Calculated properties

When CaLa2S4 in I-42d is calculated with PET-MAD-S 1.6 (machine-learned potential), the cell volume per atom is 23.7 Å³/atom.
When ordered Mg0.5Cd0.5S0.5Te0.5 in R3m (+1% biaxial strain in the (11-20) plane) is calculated with PBE, the cell volume per atom is 29.8 Å³/atom.
We ran GFN1-xTB (tight binding) on CoNiSi4 in P4/mmm (-2% uniaxial strain along [001]) and found that its cell volume per atom is 14.1 Å³/atom.
When CrTiHfN3 in Imm2 (-1% biaxial strain in the (001) plane) is calculated with PBEsol, the cell volume per atom is 9.7 Å³/atom.
As measured, unstrained Ca3Mn2O7 (Cmc21) has a volume of 11.10 Å³/atom (298 K, diffraction). We ran r2SCAN on Ca3Mn2O7 in Cmc21 (-1.5% uniaxial strain along [001]) and found that its cell volume per atom is 11.1 Å³/atom.
When unstrained RbAgF3 (I4/mcm) is measured, the volume is 16.94 Å³/atom (diffraction). We ran r2SCAN on RbAgF3 in Pm-3m (+1% uniaxial strain along [111]) and found that its cell volume per atom is 16.5 Å³/atom.
We ran PET-MAD-S 1.6 (machine-learned potential) on AgNaBr2 in R-3m and found that its cell volume per atom is 25.2 Å³/atom.
When ordered W0.5Mo0.5S1.5Se0.5 in P3m1 (-1% biaxial strain in the (0001) plane) is calculated with rev-vdW-DF2, the cell volume per atom is 18.2 Å³/atom.